formula & symmetry & case & functional & remark & ω_max(Γ) [cm^-1] & experimental value \\
\hline
wurtzite GaAs & P63mc & at 2 GPa & r2SCAN meta-GGA & without LO-TO splitting & 280 & GaAs (P63mc): highest zone-centre phonon 267 cm⁻¹ (nanostructure, Raman scattering at room temperature) \\